{"compound": "SrCaPt3O8", "space_group": "R3m", "method": "PBE", "calculated direct gap Eg,dir [eV]": 0.908}
{"compound": "W₃TaSi₈", "space_group": "P2/m", "method": "RPBE", "average DOS within approximately ±0.4 eV of the Fermi level [states/eV per atom]": 0.226}
{"compound": "ordered ZnSe₀.₅Te₀.₅", "space_group": "P3m1", "method": "PBE", "lowest Γ-point phonon frequency excluding acoustic modes (imaginary reported as negative) [1/cm]": 37.99}
{"compound": "HfSeTe", "system": "2D form, in-plane strain: +2%, biaxial", "method": "PBEsol", "average DOS within approximately ±0.2 eV of the Fermi level [states/eV per atom]": 0.164, "strain energy Es [meV/atom]": 5.709, "average in-plane stress σ2D (+ tensile, − compressive) [N/m]": 1.243}
{"compound": "GaAl₂N₃", "space_group": "P-3m1", "system": "-1.2% (0001) biaxial strain", "method": "PBE", "strain energy Es [meV/atom]": 5.202, "average in-plane stress (tensile positive) [GPa]": -7.702}
{"compound": "paraelectric LiNbO3", "space_group": "R-3c", "system": "+1.5% biaxial strain in the (0001) plane", "method": "LDA", "V/N [Å3/atom]": 10.5, "experiment": "unstrained LiNbO3 (R-3c): volume = 10.29 Å³/atom (diffraction)"}
{"compound": "CsCl-type CoSi", "space_group": "Pm-3m", "system": "on the lattice of CoAl", "method": "PET-OMat-S (machine-learned potential)", "remark": "without LO-TO splitting", "maximum zone-center phonon frequency (no LO-TO splitting) [1/cm]": 213, "experiment": "unstrained CoSi (P213): highest zone-centre phonon = 420 cm⁻¹ (single crystal, infrared reflectivity)"}
{"compound": "SrAl₆HfO₁₂", "space_group": "C2", "system": "-1.5% (001) biaxial strain", "method": "PBE", "calculated direct gap Eg,dir [eV]": 3.495}
{"compound": "Al₂CS", "space_group": "P3m1", "method": "PET-OMAD-S (machine-learned potential)", "remark": "without LO-TO splitting", "maximum zone-center phonon frequency (no LO-TO splitting) [1/cm]": 724}
{"compound": "zinc-blende CdS", "space_group": "F-43m", "method": "r2SCAN", "orientationally averaged effective hole mass (harmonic average) [m_0]": 0.350, "GH [GPa]": 16.99, "Hill-averaged Young's modulus [GPa]": 46.65, "elastic tensor component C11 [GPa]": 73.37, "elastic tensor component C12 [GPa]": 55.19, "experiment": "CdS (P63mc): shear modulus = 15 GPa; CdS (hexagonal, P63mc): Young's modulus = 42 GPa (polycrystal, 293 K); CdS (phase not stated): hole mass = 0.8 m_e (weighted average)"}
{"compound": "CoNiSi₂", "space_group": "Pmn2₁", "method": "WC", "average DOS within approximately ±0.2 eV of the Fermi level [states/eV per atom]": 0.326}
{"compound": "Si2N2O", "space_group": "Cmc21", "system": "+2% biaxial strain in the (100) plane, other dimensions held", "method": "PBE+D3(BJ)", "strain energy Es [meV/atom]": 8.078, "average in-plane stress (tensile positive) [GPa]": 5.546}
{"compound": "GaBNP", "space_group": "P-6m2", "method": "PBE+D3(BJ)", "ρ [g/cm³]": 3.513, "average nearest-neighbor distance [angstrom]": 1.848, "lattice parameter a [angstrom]": 3.202, "lattice parameter c [angstrom]": 6.684, "mean distance between the gallium site and the 3 closest atoms [angstrom]": 1.848}
{"compound": "Ru₃NiSi₈", "space_group": "Pmmm", "method": "PBEsol", "ρ [g/cm³]": 5.715, "average nearest-neighbor distance [angstrom]": 2.366, "lattice parameter a [angstrom]": 3.755, "b-axis length [angstrom]": 5.977, "lattice parameter c [angstrom]": 7.593, "mean distance between the ruthenium site and the 8 closest atoms [angstrom]": 2.451}
{"compound": "GaB3Sb4", "space_group": "Amm2", "method": "r2SCAN", "Debye temperature from elastic constants [K]": 392.5}
{"compound": "NaInPI", "space_group": "R3m", "method": "PBE", "V/N [Å3/atom]": 28.9}
{"compound": "Mn₂SbPSe₆", "space_group": "R3", "method": "rVV10", "average DOS within approximately ±0.2 eV of the Fermi level [states/eV per atom]": 0.368, "spin polarization around the Fermi energy [%]": 84.74, "largest local spin magnetic moment μ_spin [Bohr magnetons]": 3.758}
{"compound": "ordered WS₀.₅Se₁.₅", "space_group": "P3m1", "system": "+1.5% (0001) biaxial strain", "method": "GW (G0W0 from PBE)", "remark": "doubtful", "calculated band gap [eV]": 1.25}
{"compound": "TiTa₇Al₂C₆", "space_group": "P3m1", "system": "-1% (0001) biaxial strain", "method": "PET-OMAD-S (machine-learned potential)", "V/N [Å3/atom]": 12.4}
{"compound": "matlockite-type SrFCl", "system": "-2.4% (001) biaxial strain", "method": "PBEsol", "V/N [Å3/atom]": 18.9, "experiment": "unstrained SrFCl (P4/nmm): volume = 19.74 Å³/atom (diffraction)"}
{"compound": "CdAl2SnO6", "space_group": "P-3m1", "system": "-1.5% biaxial strain in the (0001) plane", "method": "rev-vdW-DF2", "V/N [Å3/atom]": 11.8}
{"compound": "ordered In₀.₅Al₀.₅P₀.₅Sb₀.₅", "space_group": "R3m", "system": "in the InAlAsSb lattice", "method": "PBE", "average DOS within approximately ±0.2 eV of the Fermi level [states/eV per atom]": 0.476}
{"compound": "1T-HfSe2", "space_group": "P-3m1", "method": "GW (G0W0 from PBE)", "calculated direct gap Eg,dir [eV]": 2.118, "experiment": "smallest direct gap = 2.02 eV (1T, reflectivity)"}
{"compound": "RbAsF₆", "space_group": "R-3", "method": "PBE", "calculated band gap [eV]": 5.14}
{"compound": "ordered In₀.₅Al₀.₅N", "space_group": "Cm", "system": "-0.8% (001) biaxial strain", "method": "PBEsol", "lattice parameter a [angstrom]": 12.08, "b-axis length [angstrom]": 3.277, "lattice parameter c [angstrom]": 7.967, "ρ [g/cm³]": 5.547, "average nearest-neighbor distance [angstrom]": 1.952, "shortest bond length from Al to its first coordination sphere [angstrom]": 1.851}
{"compound": "ordered Cd₀.₁₂₅Zn₀.₈₇₅S₀.₇₅Te₀.₂₅", "space_group": "P3m1", "system": "+0.5% (11-20) biaxial strain", "method": "PBEsol", "strain energy Es [meV/atom]": 0.329, "average in-plane stress (tensile positive) [GPa]": 0.591}
{"compound": "Ga3O4", "space_group": "Fd-3m", "system": "-0.8% uniaxial strain along [001]", "method": "PBE", "average DOS within approximately ±0.4 eV of the Fermi level [states/eV per atom]": 0.204, "strain energy Es [meV/atom]": 0.267, "longitudinal stress in uniaxial tension (+) or compression (−) [GPa]": -0.943}
{"compound": "MgAgN", "space_group": "Pnma", "system": "+1.6% uniaxial strain along [100]", "method": "PBEsol", "average DOS within approximately ±0.4 eV of the Fermi level [states/eV per atom]": 0.173, "strain energy Es [meV/atom]": 0.699, "longitudinal stress in uniaxial tension (+) or compression (−) [GPa]": 1.058}
{"compound": "LiMn4O8", "space_group": "R-3m", "method": "MS2", "remark": "doubtful: it includes the strain energy of another functional's geometry", "ΔHf [eV per atom]": -2.04}
{"compound": "Sn₃WS₄Se₄", "system": "2D form", "method": "LDA", "average nearest-neighbor distance [angstrom]": 2.506, "vertical height h between the lowest and highest atoms [angstrom]": 3.526, "lattice parameter a [angstrom]": 7.276, "mean distance between the tin site and the 6 closest atoms [angstrom]": 2.741}
{"compound": "SnNiPF", "space_group": "P4/mmm", "system": "pressure: 4 GPa", "method": "PBEsol", "average DOS within approximately ±0.2 eV of the Fermi level [states/eV per atom]": 0.986, "⟨vF⟩ [10⁵ m/s]": 2.436, "spin polarization around the Fermi energy [%]": -78.42, "largest local spin magnetic moment μ_spin [Bohr magnetons]": 0.657}
{"compound": "MoN", "space_group": "P63/mmc", "system": "-1.6% biaxial strain in the (0001) plane", "method": "PET-OMAD-S (machine-learned potential)", "V/N [Å3/atom]": 9.6, "experiment": "unstrained MoN (P63mc): volume = 10.01 Å³/atom (diffraction)"}